Calculated properties

Crystal & Space group & Case & Method & Remark & Result & measured \\
\hline
CsTlBr$_{2}$ & R-3m, No. 166 & Cl$_{Br}$, 1 in 14 & r²SCAN+rVV10 & - & calculated widest gap near the Fermi level 3.527 eV; calculated gap between filled and empty levels 3.527 eV & - \\
2H beta-CuCNS & - & Ta$_{Cu}$, 1 in 8 & PBE0 & doubtful: differences from other cells or methods may come from unequal k-meshes, smearings or other settings & largest spin moment on one atom 0.565 μB & - \\
yttrium nickel borocarbide & I4/mmm, No. 139 & - & r²SCAN & - & lattice constant a 3.523 Å; lattice constant c 10.38 Å & a = 3.528, c = 10.546 Å (polycrystal, X-ray diffraction) \\
Ta$_{7}$Mo & I4/mmm, No. 139 & (1 0 0) slab, 11.5 Å film & r²SCAN & - & mean distance to the nearest neighbour 2.759 Å; distance between the film's outermost nuclei 9.249 Å; shortest distance between two atoms 2.712 Å & - \\
HfNb$_{2}$B$_{4}$ & Immm, No. 71 & (1 0 0) slab, 7.9 Å film & GGA-PBEsol & - & density of states within about 0.2 eV of the Fermi level 0.304 states/eV per atom & - \\
NaLiTe & P4/nmm, No. 129 & (1 0 0) slab, 9.0 Å film & r²SCAN+rVV10 & - & electron affinity 2.20 eV & - \\
SnGe$_{2}$ & I4$_{1}$/amd, No. 141 & - & r²SCAN & - & volume 26.8 Å³/atom & - \\
Ti$_{5}$Ru$_{4}$Al & P4/mmm, No. 123 & (1 1 0) slab, 6.5 Å film & HSE & - & calculated band gap 0.00 eV & - \\
HfNbVMoO$_{6}$ & R3, No. 146 & - & SevenNet-0 (machine-learned potential) & - & shear modulus (Hill average) 38.62 GPa; Young's modulus (Hill average) 105.8 GPa; elastic constant C11 188.6 GPa; elastic constant C12 125.3 GPa; elastic constant C13 108.2 GPa; elastic constant C33 168.8 GPa & - \\
CsHPtF6 & C2 & Sb substituting for Pt, 1 in 4 & r²SCAN+rVV10 & - & substitution energy -3.81 eV & - \\
thorium monoantimonide & - & (110) film, about 11 Å thick, with Gd for the outermost Th & PBEsol+SOC & - & density of states within about 0.2 eV of the Fermi level 1.212 states/eV per atom; largest spin moment on one atom 6.718 μB; largest orbital moment on one atom, in size 0.145 μB & - \\
Sc$_{5}$AsSe$_{5}$ & C2/m, No. 12 & (1 0 0) slab, 5.7 Å film & r²SCAN+D3(BJ)-ATM+SOC & doubtful: it includes the strain energy of another functional's geometry & surface energy 1.52 J/m2 & - \\
LaZrNbN$_{3}$ & P2$_{1}$/m, No. 11 & - & PET-OMAD-S (machine-learned potential) & - & lowest optical phonon at the zone centre (negative if imaginary) 115.0 cm⁻¹ & - \\
cadmium sulphide & R3m, No. 160 & (11-20) slab, 4.1 Å film & HSE & - & electron affinity 3.45 eV & CdS (P63mc): electron affinity = 4.5 eV \\
lutetium trifluoride & Pm-3m, No. 221 & O$_{F}$, 1 in 24 & SevenNet-l3i5 (machine-learned potential) & - & substitution energy 4.31 eV & - \\
Al$_{3}$As$_{2}$Sb & Pm, No. 6 & neutral V$_{As}$ (site 4 of 4), 48-atom cell & DD-RSH-CAM & - & calculated widest gap near the Fermi level 0.629 eV; calculated gap between filled and empty levels 0.629 eV; net spin moment of the cell 1 μB; largest spin moment on one atom 0.093 μB & - \\
double perovskite Ca$_{2}$FeOsO$_{6}$ & - & - & SOGGA & doubtful & net moment 0.20 μB/atom & - \\
Al$_{6}$PAs$_{5}$ & C222, No. 21 & Sn$_{As}$ (site 1 of 3), 1 in 10 & HSE & - & calculated gap between filled and empty levels 0.000 eV; largest spin moment on one atom 0.283 μB & - \\
FePTe & P2$_{1}$/c, No. 14 & (0 0 1) slab, 8.2 Å film & GGA-PBEsol & - & calculated band gap 0.00 eV & - \\
germanium(IV) sulfide & I-42d, No. 122 & Re$_{Ge}$, 1 in 10 & SevenNet-l3i5 (machine-learned potential) & - & substitution energy 0.78 eV & - \\
Li$_{2}$SrSnSe$_{4}$ & I-42m, No. 121 & neutral Li$_{i}$, 32-atom cell, from the pure elements & HSE & doubtful: it includes the strain energy of another functional's geometry & defect formation energy 0.42 eV & - \\
NbW$_{6}$Mo & P4/mmm, No. 123 & - & vdW-DF2 & - & density of states within about 0.4 eV of the Fermi level 0.450 states/eV per atom & - \\
Sr2Ca2Bi2S & I4/mmm & - & GGA-PBEsol & - & elastic Debye temperature 229.0 K & - \\
LiNbTe$_{2}$ & P6$_{3}$/mmc, No. 194 & neutral Nb$_{Te}$, 32-atom cell, from the pure elements & GGA-PBEsol & - & defect formation energy 4.90 eV & - \\